Computed values

crystal; space group; case; measured; functional; remark; result
ordered InP0.4As0.4Sb0.2(010); No. 8; 8.6 Å film; -; HSE06; -; "⟨dNN⟩ 2.581 Å; film thickness (nucleus to nucleus) 7.501 Å; shortest interatomic distance 2.517 Å"
Ag3NO3Se; No. 161; Sb_Ag, 1 in 12; -; r2SCAN; -; "unit-cell edge length c 11.83 Å; mean dopant-site bond length (CN = 2) 2.185 Å; relative change in volume per atom 2.653 %"
MnP-type PdGe; Pnma; (110) surface, 6.1 Å film; -; PET-OMAD-S (machine-learned potential); -; surface energy 1.29 J/m^2
La3Pd2CuIn3; P31m; neutral In vacancy, 27-atom cell, from the pure elements; -; HSE06; doubtful: it includes the strain energy of another functional's geometry; E_form 1.88 eV
In2Al4AsSb5; P1; neutral Al vacancy (site 3 of 4), 24-atom cell, from the pure elements; -; r2SCAN; doubtful; E_form 2.71 eV
AgYLaCa(110); No. 99; 12.8 Å film; -; HSE06; -; WF 2.89 eV
Pt3TaSe6Te2; No. 156; -; -; r2SCAN+D3(BJ); -; "length of lattice vector a 3.731 Å; unit-cell edge length c 23.07 Å"
ordered MoS1.5Te0.5; No. 12; atomically thin sheet, 1 layer; -; r2SCAN+D3(BJ); doubtful; electron affinity (EA) 3.65 eV
LN-type SnZnO3; -; Te_Sn, 1 in 8; -; LDA; doubtful: it includes the strain energy of another functional's geometry; substitutional energy 2.82 eV
NbZrHf2N4(100); No. 119; 9.0 Å film; -; PBEsol; -; WF 2.48 eV
Bi2Pd3S2; No. 199; Sn_Bi, 1 in 8; -; PBEsol; -; mean density of states in a window of roughly ±0.4 eV centred on EF 0.291 states/eV per atom
titanite-type CaGe2O5; No. 15; As_Ge (6-fold site), 1 in 8; -; PBEsol; -; substitutional energy 2.67 eV
V2ScBaO8; No. 164; Ba_i^{0}, 36-atom cell, from the pure elements; -; HSE06; doubtful: it includes the strain energy of another functional's geometry; E_form -10.47 eV
Sr3Ni3Ga4; R3m; (11-20) surface, 10.3 Å film; -; r2SCAN; -; "⟨dNN⟩ 2.569 Å; film thickness (nucleus to nucleus) 9.388 Å; shortest interatomic distance 2.293 Å"
InPd3Mg3; No. 166; Fe_Pd, 1 in 12; -; PBEsol; -; substitutional energy 2.34 eV
MnTiO4; No. 119; Fe_Mn, 1 in 5; -; PBEsol+U; -; "total spin magnetic moment of the cell 16 Bohr magnetons; maximum atom-resolved spin moment 3.811 Bohr magnetons"
TiYO3; No. 161; -; TiYO3 (Pnma): band gap 1.0 eV (Mott gap, approximate); HSEsol; doubtful; calculated band gap Eg 1.29 eV
Sn4SbAs2; No. 121; Cd_Sb, 1 in 5; -; LDA; -; substitutional energy -0.12 eV
Na3TeH; P63/mmc; P substituting for Te, 1 in 6; -; PBEsol+SOC; -; "total spin magnetic moment of the cell 0.982 Bohr magnetons; maximum atom-resolved spin moment 0.277 Bohr magnetons; largest orbital moment magnitude on any atom 0.005 Bohr magnetons"
SnHf2S3Se3; No. 156; V_S^{0} (site 2 of 3), 63-atom cell, from the pure elements; -; optB88-vdW; doubtful: it includes the strain energy of another functional's geometry; E_form 1.63 eV
CoPdGe2Si2; R3m; Sn substituting for Si (4-fold site), 1 in 8; -; r2SCAN; -; substitutional energy 0.46 eV
BiSn2Au(11-20); No. 160; 8.5 Å film; -; WC; -; calculated band gap Eg 0.00 eV
ScFeGe; P4/nmm; -; ScFeGe (P-62m): ordered moment 0.53 μB (for Fe, at 4 K, by neutron diffraction, on a single crystal); HSE12; -; "mean density of states in a window of roughly ±0.4 eV centred on EF 0.278 states/eV per atom; spin polarisation near the Fermi level -51.18 %; maximum atom-resolved spin moment 3.095 Bohr magnetons"
ordered Zr0.25Ti0.75N(100); No. 139; 4.3 Å film; -; PBEsol+DMFT; -; "largest long-lived d-shell local moment in the paramagnetic state 0.114 Bohr magnetons; largest instantaneous d-shell moment m_inst 1.442 Bohr magnetons; m*/m_band 1.190"